{"compound": "Y4GaGe3", "space_group": "Pmm2", "method": "r2SCAN", "V/N [Å^3/atom]": 23.0}
{"compound": "Ga24HfGe5O48", "space_group": "P2/m", "method": "r2SCANh", "V/N [Å^3/atom]": 10.9}
{"compound": "Zr3LiTe6", "space_group": "P-3m1, no. 164", "method": "optB86b-vdW", "V/N [Å^3/atom]": 27.8}
{"compound": "In2MgSiN4", "space_group": "I-42m, no. 121", "method": "r2SCAN", "V/N [Å^3/atom]": 12.9}
{"compound": "SnBi4Si5O18", "space_group": "Pm, no. 6", "method": "r2SCANh", "V/N [Å^3/atom]": 14.3}
{"compound": "Pt3B", "space_group": "P6/mmm, no. 191", "method": "r2SCAN", "V/N [Å^3/atom]": 17.5}
{"compound": "Ga5AgRh6", "space_group": "Cmmm, no. 65", "method": "r2SCAN", "V/N [Å^3/atom]": 13.8}
{"compound": "Bi2MgTiO6", "space_group": "R3", "method": "HSE06", "V/N [Å^3/atom]": 12.6}
{"compound": "Rh2LiSi2", "space_group": "P4/mbm, no. 127", "method": "r2SCAN", "V/N [Å^3/atom]": 13.4}
{"compound": "Pt3Sb4Se2", "space_group": "P31m, no. 157", "method": "r2SCAN+rVV10", "V/N [Å^3/atom]": 22.4}
{"compound": "Mo8WZr7O32", "space_group": "I-42m, no. 121", "method": "r2SCAN+U", "V/N [Å^3/atom]": 10.5}
{"compound": "PdMgCe", "space_group": "P-62m, no. 189", "observed": "volume 23.25 Å³/atom (diffraction)", "method": "r2SCAN+rVV10", "V/N [Å^3/atom]": 22.9}